According to PW91, ZnHgSSe in R3m, #160 has a formation energy per atom of -0.59 eV per atom.

At the PET-OMat-S (machine-learned potential) level, ZrWB4 in P-6m2 shows a formation energy per atom of -0.47 eV per atom.

According to SevenNet-l3i5 (machine-learned potential), Sr6SnGeO2 in Pmma (Pmma order with 67% unlike pairs) has a formation energy per atom of -1.47 eV per atom.

According to DFT (PBEsol), PtGe in F-43m has a formation energy per atom of -0.12 eV per atom. In the lab, PtGe (Pnma) shows a formation enthalpy of -0.4705 eV/atom (direct synthesis calorimetry).

According to DFT-LDA, K2Pb2Se5 in C2/c, #15 has a formation energy per atom of -0.62 eV per atom.

At the r2SCAN meta-GGA level, MgCdGeSiO6 in R3 shows a formation energy per atom of -2.30 eV per atom.

According to MACE-MPA-0 (machine-learned potential), MgZrO3 (magnesium zirconate) in Pnma, #62 has a formation energy per atom of -3.13 eV per atom.

At the DFT-LDA level, Ga5AlAs6 in P3m1, #156 (remark: doubtful: it includes the strain energy of another functional's geometry) shows a formation energy per atom of -0.34 eV per atom.

According to DFT-LDA, PdNiZn2 in P4/mmm, #123 (remark: doubtful: it includes the strain energy of another functional's geometry) has a formation energy per atom of -0.36 eV per atom.

According to DFT-LDA, Pb5Si3C2 in Cm, #8 (remark: doubtful: it includes the strain energy of another functional's geometry) has a formation energy per atom of 0.50 eV per atom.

At the r²SCAN+D3(BJ) level, Li4Ga4SSe7 in P3m1, #156 shows a formation energy per atom of -0.63 eV per atom.

According to PET-MAD-S 1.6 (machine-learned potential), CdZnSSe in P3m1 has a formation energy per atom of -0.85 eV per atom.